Calculated properties

DFT (PBEsol) predicts that Al₃Ag₂Ni (space group P4/mmm) (ε_biax = -0.75% in the (001) plane) has a cell volume per atom of 14.6 Å³ per atom.
DFT (PBEsol) gives Sn₃TiS₈ (space group R3̄m) (+3% [112̄0] uniaxial strain) a strain energy per atom of 3.161 meV per atom and an applied uniaxial stress (σ > 0 for tension) of 1.629 GPa.
DFT (PBE) gives SiGe (space group Pm) (-0.8% [010] uniaxial strain) a maximum first-shell bond length around silicon of 2.450 Å and a mean lateral strain ε_lat of 0.147 %.
DFT-LDA gives Al₂CoIr (space group P4/mmm) a Debye temperature from elastic constants of 504.6 K.
WC predicts that CoCu (space group Pm-3m) has a calculated VBM–CBM gap of 0.00 eV.
r2SCAN+rVV10 gives Sn₂GeC₅ (space group P3m1) a density of states within about 0.4 eV of the Fermi energy of 0.125 states/eV per atom.
GFN1-xTB (tight binding) gives zinc-blende GaN (space group F-43m) (at 10 GPa) a cell volume per atom of 11.9 Å³ per atom. When GaN (P63mc) at ambient pressure is measured, the volume is 11.52 Å³/atom (diffraction).
DFT (r2SCAN) gives LuSc4N5 (space group I4/m) (remark: without LO-TO splitting) a highest phonon wavenumber at q = 0 (without LO–TO splitting) of 577 cm-1.